Calculated properties

1. TiGaO3 in R3c: r²SCAN density ρ 5.359 g/cm3, average nearest-neighbor distance 1.946 Å, lattice parameter along the a axis 5.091 Å, c lattice constant 13.72 Å, mean Ti-site bond distance (CN = 6) 2.050 Å
2. ordered Ge0.75Si0.25 in Imm2, #44: LDA volume per atom 21.8 A^3/atom
3. Ba2YAgO4 in P4/mmm, #123: PET-OMat-S (machine-learned potential) volume per atom 20.7 A^3/atom
4. Ta4Nb7 in P-1, #2, (001) in-plane biaxial strain of -1%: BEEF-vdW electronic density of states near the Fermi level (within about 0.4 eV) 1.420 states/eV per atom
5. Sr2SiO4 in I4/mmm, #139: MACE-MPA-0 (machine-learned potential) volume per atom 12.4 A^3/atom
6. Cu12Zn3Sn in P4/mmm, #123: PBEsol density ρ 9.079 g/cm3, average nearest-neighbor distance 2.553 Å, lattice parameter along the a axis 3.695 Å, c lattice constant 14.43 Å, mean Cu-site bond distance (CN = 12) 2.593 Å
7. CuSiS2Se in C2/m, #12, (001) in-plane biaxial strain of +1.2%: LDA electronic density of states near the Fermi level (within about 0.2 eV) 0.596 states/eV per atom
8. SmNiRuGe2 in I-4m2, at 4.5 GPa: PBEsol+U calculated electronic band gap 0.00 eV
9. C7H6ClN3O4S2 in P1: HSE06+BSE lowest direct exciton binding energy 1.579 eV, energy of the first bright exciton 3.199 eV, BSE refractive index at 589 nm 1.935
10. Ca8Rh in Fm-3m, #225: HISS volume per atom 40.5 A^3/atom
11. VZnCd2Sn3 in C2/m: r²SCAN (remark: not the ground state) net spin moment 0.37 μ_B/atom
12. PbSb2O6 in P-31m, #162, P = 7.5 GPa: HSE06@PBE calculated electronic band gap 3.06 eV; vs measured: PbSb2O6 (P-31m) at ambient pressure: band gap = 3.54 eV (powder, UV-vis diffuse reflectance)
13. ZnGaSnBi3 in Imm2, #44: PET-OMAD-S (machine-learned potential) (remark: without LO-TO splitting) maximum zone-center phonon frequency (no LO-TO splitting) 172 1/cm
14. Cu2GaAlSe4 in Aem2: PET-OMAD-S (machine-learned potential) volume per atom 21.5 A^3/atom
15. B2 NiGa in Pm-3m, #221: GAM electronic density of states near the Fermi level (within about 0.2 eV) 0.442 states/eV per atom, average electron speed at the Fermi level 6.764 10⁵ m/s
16. C10H18Br2N4Te2Sn in P-1, #2: HSE06+D3(BJ) calculated minimum direct band gap 3.821 eV
17. Rh3Al3Si in R-3m: PBEsol lowest Γ-point phonon frequency excluding acoustic modes (imaginary reported as negative) 58.22 1/cm
18. RhCo2CuAl4 in R-3m, #166: LAK calculated electronic band gap 0.00 eV
19. 4H-ZnS: PBEsol calculated minimum direct band gap 2.128 eV; vs measured: band gap = 3.85 eV (4H)
20. anatase-type ZrO2: PBEsol (remark: without LO-TO splitting) maximum zone-center phonon frequency (no LO-TO splitting) 618 1/cm; vs measured: ZrO2 (monoclinic, P21/c): highest zone-centre phonon = 753 cm⁻¹ (powder, Raman spectroscopy)
21. Mo3Ir2Ni in P-6m2, #187: PBEsol volume per atom 14.1 A^3/atom
22. Zr3TiIn2C2 in P3m1: SevenNet-l3i5 (machine-learned potential) K0 109 GPa
23. CeRhCoSnSi in Imm2: SevenNet-0 (machine-learned potential) lowest Γ-point phonon frequency excluding acoustic modes (imaginary reported as negative) 73.06 1/cm
24. TaMo3Se6Te2 in Cm, +2% uniaxial strain along [100]: r2SCAN+D3(BJ) volume per atom 22.4 A^3/atom
25. TiVNb16 in C2/m: MACE-MPA-0 (machine-learned potential) (remark: without LO-TO splitting) maximum zone-center phonon frequency (no LO-TO splitting) 187 1/cm
26. ordered Nb0.375Ta0.625 in P4/mmm, #123, in the unit cell of V3Ta5: r²SCAN electronic density of states near the Fermi level (within about 0.2 eV) 1.180 states/eV per atom
27. NiPtBi3 in P2_1/m, #11, P = 4 GPa: HISS+SOC calculated electronic band gap 0.00 eV
28. Li2InAsI6 in R-3, #148: PBEsol (remark: without LO-TO splitting) maximum zone-center phonon frequency (no LO-TO splitting) 250 1/cm
29. Zr2CrWTa4C8 in P-1, #2: PBEsol net spin moment 0.10 μ_B/atom
30. rhombohedral In2O3, -3% [1-100] uniaxial strain: r²SCAN (remark: doubtful) harmonic mean of the directional hole effective masses 1.441 m₀
31. AlBiO3 in C2/m, #12: r²SCAN strong optical absorption onset E_onset at 10 μm⁻¹ 3.732 eV, reflectivity R(λ = 589 nm) 16.54 %, refractive index at 589 nm 2.371, extinction coefficient κ (λ = 589 nm) 0.000, refractive index at 193 nm 2.005, extinction coefficient κ (λ = 193 nm) 1.331
32. Si2GeC3 in Cm, #8: GFN1-xTB (tight binding) (remark: doubtful: it includes the strain energy of another functional's geometry) ΔE relative to the Cm ordered structure (50% unlike pairs) 11.41 meV/atom